Crystal, Symmetry, System, Method, Result, measured
wurtzite AlSb, P63mc, -, PBEsol+D3, calculated minimum direct band gap 1.091 eV, "AlSb (zincblende, F-43m): smallest direct gap = 2.2 eV (300 K)"
monoclinic TaNbC, No. 10, -, PET-OMat-S (machine-learned potential), mean atomic volume 14.1 Å³ per atom, -
cubic iron monosilicide, No. 198, same cell size and shape as RuSi, PW91, net spin moment 0.51 μB/atom, "unstrained FeSi (phase not stated): saturation moment per atom = 0.1 μB (5 K, disordered alloy, per Fe atom, magnetisation measurements)"
trigonal Al3AsSb2, No. 156, -, GGA-PBEsol, C13 31.96 GPa; C33 113.8 GPa; C44 27.50 GPa, -
trigonal ZrTaNb2N4, No. 156, under biaxial strain of +2.4% in the (0001) plane, r²SCAN, mean atomic volume 11.4 Å³ per atom, -
Hf2ZrS6, -, "sheet, +2% biaxial strain in its plane", GGA-PBE, E_vac − E_VBM 6.47 eV, -
CuNiO4, -, sheet, PBE+U, electronic density of states near the Fermi level (within about 0.2 eV) 0.345 states/eV per atom; near-E_F spin polarization 97.93 %; maximum atom-resolved spin moment 0.510 Bohr magnetons, -
cubic BaAl2, No. 227, same cell size and shape as CaAl2, revTPSS, electronic density of states near the Fermi level (within about 0.2 eV) 0.492 states/eV per atom, -
rhombohedral LaY3O6, No. 146, under biaxial strain of +2.4% in the (0001) plane, GGA-PBEsol, unit cell dimension a 5.999 angstrom; unit-cell edge length c 14.65 angstrom; volumetric mass density 5.474 g/cm^3; mean nearest-neighbour (NN) spacing 2.273 angstrom; min. Y–1NN distance 2.253 angstrom; distance from yttrium to the furthest atom in its first coordination sphere 2.343 angstrom, -
L10 PtFe, -, -, AM05, net spin moment 1.60 μB/atom, net moment = 1.7 μB/atom
monoclinic CdZn3Se2Te2, No. 6, pressure: 1 GPa, r2SCAN+D4, electron effective mass 0.11 m₀, -
monoclinic IrCo2Ni, No. 11, -, r²SCAN, calculated band-gap energy 0.00 eV, -
trigonal Cd3Zn3S5Se, No. 156, uniaxially strained by +1% along [11-20], Stillinger-Weber (force field), "E_strain 0.752 meV per atom; uniaxial stress (+ tensile, − compressive) 1.046 GPa", -
rhombohedral In5Cl9, No. 167, under biaxial strain of +2.4% in the (0001) plane, GGA-PBEsol, mean atomic volume 27.9 Å³ per atom, unstrained In5Cl9 (R-3c): volume = 28.01 Å³/atom (diffraction)
trigonal Ca3SiS, No. 156, -, GGA-PBEsol, lowest Γ-point phonon frequency excluding acoustic modes (imaginary reported as negative) 69.75 cm⁻¹, -
orthorhombic Ag2CuSn, No. 25, under biaxial strain of +1% in the (001) plane, MACE-MPA-0 (machine-learned potential), E_strain 0.904 meV per atom; half-trace of the in-plane stress tensor (compression negative) 0.801 GPa, -